{"formula": "CoGa2S4 (cobalt thiogallate)", "sg": "I-4", "xc": "r²SCAN", "formation enthalpy [eV atom⁻¹]": -0.74}
{"formula": "Ca2PI", "sg": "R-3m", "xc": "GGA-PBE", "average volume per atom [Å³ per atom]": 30.0, "experiment": "volume 29.75 Å³/atom (diffraction)"}
{"formula": "TaBr2F2", "sg": "P21/c", "xc": "r²SCAN+rVV10", "average volume per atom [Å³ per atom]": 22.3}
{"formula": "RbMnFeF6", "sg": "F-43m", "xc": "r²SCAN+U", "crystal density [g/cm³]": 3.83, "E_hull (compound itself excluded from the hull) [meV/atom]": 2}
{"formula": "CsSr2ReO6", "sg": "P21", "xc": "r²SCAN", "average volume per atom [Å³ per atom]": 15.7}
{"formula": "Bi2VO5", "sg": "I4mm", "xc": "r²SCAN+U+rVV10", "formation enthalpy [eV atom⁻¹]": -1.77}
{"formula": "Bi2Th3Te5", "sg": "I-43m", "xc": "r²SCAN+rVV10", "site magnetic moment (max.) [μ_B]": 0.10, "saturation magnetic polarisation Js [T]": 0.03, "magnitude of the spin polarization at the Fermi level [%]": 43, "E(lowest non-FM order) − E(FM) [meV per magnetic atom]": 4}
{"formula": "ZrOs2Si2", "sg": "I4/mmm", "case": "compare: mixture", "xc": "BEEF-vdW against the same mixture", "BEEF-vdW energy relative to the mixture of competing phases [meV/atom]": 69}
{"formula": "CuCo(CN)2", "sg": "Cc", "xc": "r²SCAN", "average volume per atom [Å³ per atom]": 14.5}
{"formula": "RbBe2AlF8", "sg": "P-3", "xc": "HSE", "theoretical band-gap energy [eV]": 9.59}
{"formula": "EuBi2O4Cl", "sg": "P4/mmm", "xc": "the free ion's multiplets", "effective paramagnetic moment μ_eff of the isolated f-electron ion at 300 K [μ_B]": 3.1}
{"formula": "BaCu2P4", "sg": "I4/mmm", "xc": "r²SCAN", "crystal density [g/cm³]": 4.86, "E_hull (compound itself excluded from the hull) [meV/atom]": 46, "E_coh [eV atom⁻¹]": 3.87, "density of states at the Fermi level [per eV per atom]": 0.27}
{"formula": "Ta4Os4Ir5Pt3", "sg": "P-42m", "xc": "GGA-PBE", "crystal density [g/cm³]": 20.65, "E_coh [eV atom⁻¹]": 7.99, "density of states at the Fermi level [per eV per atom]": 0.47}
{"formula": "Li3Ni4O8", "sg": "C2/m", "xc": "r²SCAN+U", "site magnetic moment (max.) [μ_B]": 0.97, "E(lowest non-FM order) − E(FM) [meV per magnetic atom]": -5}
{"formula": "galenobismutite (PbBi2S4)", "xc": "r²SCAN+rVV10", "formation enthalpy [eV atom⁻¹]": -0.52}
{"formula": "HfTiFe4", "sg": "F-43m", "xc": "r²SCAN", "crystal density [g/cm³]": 8.96, "E_hull (compound itself excluded from the hull) [meV/atom]": -3, "E_coh [eV atom⁻¹]": 5.19, "density of states at the Fermi level [per eV per atom]": 0.59}